DFT results

Crystal & Space group & Theory & Formation energy from the elements [eV per atom] & experiment \\
\hline
HfSiO4 & I41/amd & r²SCAN & -3.47 & formation enthalpy -2050 kJ/mol, or -3.542 eV/atom (powder, 298 K, drop solution calorimetry) \\
intermetallic Ti$_2$WPd & Fm$\bar{3}$m, cubic & r²SCAN & -0.27 & - \\
Zn$_2$Si$_2$SbAs$_3$ & C2, monoclinic & r²SCAN & -0.20 & - \\
AgAl3As2Te2 & P-4m2 & r²SCANh & -0.54 & - \\
intermetallic CoIr$_2$ & Immm, orthorhombic & r²SCAN & 0.05 & - \\
orthorhombic SrNbO$_3$ & - & r²SCAN+rVV10 & -3.16 & - \\
yttrium fluoride YF$_3$ & Pm$\bar{3}$m, cubic & r²SCAN & -4.38 & YF3 (Pnma): formation enthalpy -1718.8 kJ/mol (298 K) \\
intermetallic Sc$_5$Pd$_2$Al$_3$ & Cmcm, orthorhombic & r²SCAN & -0.54 & - \\
Zn$_2$Sn$_2$As$_3$P & C2, monoclinic & r²SCAN+rVV10 & -0.25 & - \\
ZrMnAl & Amm2 & r²SCAN+rVV10 & -0.42 & - \\
black phosphorus (P) & Cmce & r²SCAN & 0.00 & P (phase not stated): formation enthalpy -4.2 kcal/mol, or -0.182 eV/atom (relative to solid P4) \\
calcium nickel oxide CaNi$_4$O$_6$ & Cmcm, orthorhombic & r²SCAN & -1.48 & - \\
Ca2AgGa7 & P-4m2 & r²SCAN & -0.41 & - \\
titanium aluminum oxide Ti$_3$AlO & Cmcm, orthorhombic & r²SCAN & -1.33 & - \\
yttrium gallium oxide Y$_3$Ga$_5$O$_{12}$ & Ia$\bar{3}$d, cubic & HSE & -2.68 & - \\
hafnium tin selenide HfSnSe$_3$ & Pnma, orthorhombic & r²SCAN+rVV10 & -1.12 & - \\
CaAlGeH & P4/nmm, tetragonal & r²SCAN & -0.54 & - \\
lead tin telluride Pb$_3$SnTe$_4$ & Cmmm, orthorhombic & r²SCAN+rVV10 & -0.43 & - \\
U3O7F & Amm2 & r²SCAN+U & -3.53 & - \\
calcium copper arsenide CaCuAs & P6$_3$/mmc, hexagonal & r²SCAN & -0.95 & - \\
Cu$_2$GeSeS$_2$ & Imm2, orthorhombic & r²SCAN & -0.38 & - \\
thallium mercury telluride Tl$_5$Hg$_2$Te$_5$ & C2/m, monoclinic & r²SCAN & -0.28 & - \\
Ag$_4$(SO$_4$)Se & P2$_1$3, cubic & r²SCAN & -0.75 & - \\
Ba3Ga4O9 & P-1 & HSE & -2.40 & - \\
KCu2VSe4 & Ama2 & r²SCAN+rVV10 & -0.80 & - \\
magnesium mercury sulfide MgHg$_3$S$_4$ & I$\bar{4}$2m, tetragonal & r²SCAN+rVV10 & -0.55 & - \\
scandium selenide Sc$_6$Se$_5$ & C2/m, monoclinic & r²SCAN & -1.61 & - \\
intermetallic Sc$_6$Ni$_2$Cd & Immm, orthorhombic & r²SCAN & -0.30 & - \\
Sr$_3$Sc(BO$_3$)$_3$ & R$\bar{3}$, rhombohedral & r²SCAN & -3.18 & - \\
double perovskite La$_2$FeCrO$_6$ & P2$_1$/c, monoclinic & r²SCAN+U & -3.01 & - \\
Fe3RhAs8 & P2/m & r²SCAN & -0.23 & - \\
molybdenum nickel boride MoNiB$_2$ & Pnma, orthorhombic & r²SCAN & -0.42 & - \\